## ScAlO3 in R3c
HSE06 results
theoretical smallest direct gap: 6.776 eV

## ZnGeO2 in P4mm, tetragonal
HSE06@PBE results
theoretical smallest direct gap: 2.055 eV

## Zn2Cd2S3Se in P3m1, trigonal, (0001) in-plane biaxial strain of -3%
HSE06@PBE results
theoretical smallest direct gap: 1.513 eV

## MgWO4 in I41/amd
LDA results
theoretical smallest direct gap: 4.294 eV
observed: MgWO4 (wolframite, P2/c): band gap 4.06 eV (direct, optical absorption)

## ZrHfSn2O6 in P4/mmm, tetragonal
HSE06@PBE results
theoretical smallest direct gap: 2.747 eV

## ZnSnCd2O4 in Pmm2, orthorhombic
HSE06@PBE results
theoretical smallest direct gap: 2.383 eV

## cubic perovskite TiBaO3, under uniaxial strain of -2.4% in the [110] direction, other dimensions fixed
PBE results
theoretical smallest direct gap: 1.792 eV
observed: unstrained TiBaO3 (Pm-3m): band gap 3.41 eV (thermal gap from high-temperature equilibrium conductivity (above 600 C), conductivity minimum vs PO2)

## MgPbSSe in P3m1, trigonal, at 2 GPa
vdW-DF2 results
theoretical smallest direct gap: 1.132 eV

## TaLi2SbO6 in R3, rhombohedral
vdW-DF-C09 results
theoretical smallest direct gap: 2.981 eV

## WY2O6 in Aea2, orthorhombic, fixed Bi2WO6 cell
PBEsol results
theoretical smallest direct gap: 2.666 eV

## Al2Sc3N5 in R-3m, rhombohedral
PBEsol results
theoretical smallest direct gap: 1.429 eV

## Cu2ScGaO4 in P-3m1
PBE results
theoretical smallest direct gap: 1.370 eV

## rock-salt MgSe in Fm-3m, cubic
GW (G0W0@PBE) results
theoretical smallest direct gap: 3.675 eV
observed: MgSe (zincblende, F-43m): band gap 4.0 eV

## CaMgCl4, 2D sheet
HSE06 results
theoretical smallest direct gap: 7.226 eV

## α-PbO in P4/nmm, tetragonal, (001) in-plane biaxial strain of -1.5%
GW (G0W0@PBE) results
theoretical smallest direct gap: 2.220 eV
observed: unstrained PbO (P4/nmm): smallest direct gap 2.84 eV (300 K, optical absorption)

## LiBr, 2D sheet
vdW-DF results
theoretical smallest direct gap: 5.724 eV

## P2SiWO8 in Pm, monoclinic
PBE0@PBE results
theoretical smallest direct gap: 3.205 eV

## GeSi3O8 in Immm, orthorhombic, under uniaxial strain of -4.5% in the [010] direction, other dimensions fixed
HSE06 results
theoretical smallest direct gap: 6.316 eV

## InAlAsSb in Pmm2
HSE06@PBE results
theoretical smallest direct gap: 0.739 eV

## Al5InN6 in P-3m1, +1.8% shear strain between [1-100] and [0001]
r2SCANh results
theoretical smallest direct gap: 4.868 eV

## Mo2S3Se in Pmm2, orthorhombic
r2SCAN+rVV10 results
theoretical smallest direct gap: 1.312 eV

## GeSi2N4 in P2_1/m, monoclinic, at 15 GPa
HSE06@PBE results
theoretical smallest direct gap: 5.962 eV

## Cd2Zn6S7Se in P3m1
HSE06@PBE results
theoretical smallest direct gap: 2.372 eV

## Zr3Si3N8 in Pm
WC results
theoretical smallest direct gap: 1.848 eV